Simulation summary

## VSnSe<sub>4</sub> (P2/m)
PBE+D3(BJ) results
volume: 22 Å³/atom

## CaMgAsI (Pmm2)
DFT (PBEsol) results
unit cell dimension a: 4.498 Å
unit-cell parameter b: 4.709 Å
unit-cell parameter c: 6.751 Å
D<sub>calc</sub>: 3.091 g/cm³
mean nearest-neighbor separation: 2.719 Å
shortest Ca nearest-neighbour distance: 2.783 Å

## Cs<sub>2</sub>Ga<sub>2</sub>Br<sub>3</sub>Cl<sub>3</sub> (Fmm2)
DFT (PBEsol) results
m<sub>h</sub>* (harmonic average over directions): 0.551 m₀

## ferric oxychloride (P2/c), -0.5% [100] uniaxial strain
rev-vdW-DF2 results
maximum local spin moment: 3.555 μB
E(ε) − E(0): 0.163 meV per atom
uniaxial stress (+ tensile, − compressive): -0.560 GPa

## K<sub>2</sub>B<sub>2</sub>VO<sub>6</sub> (R-3m)
PBE+U results
computed gap between occupied and unoccupied bands at the sampled k-points (may overestimate the band gap, reported as 0 below 0.1 eV): 1.38 eV

## R8 Ge (R-3), +1.6% biaxial strain in the (0001) plane
GFN1-xTB (tight binding) results
E(ε) − E(0): 4.187 meV per atom
average in-plane stress (σ<sub>xx</sub> + σ<sub>yy</sub>)/2 (tensile > 0): 1.863 GPa

## Pb<sub>2</sub>SnZrO<sub>6</sub> (Fm-3m)
MACE-MPA-0 (machine-learned potential) results
E<sub>f</sub>: -2.0 eV/atom

## gallium(III) phosphide (P6<sub>3</sub>mc), in the InP lattice
DFT (PBE) results
remark: without LO-TO splitting
top zone-centre optical mode: 265 cm⁻¹
experiment: unstrained GaP (zinc blende, F-43m): highest zone-centre phonon 367 cm⁻¹ (Raman spectroscopy)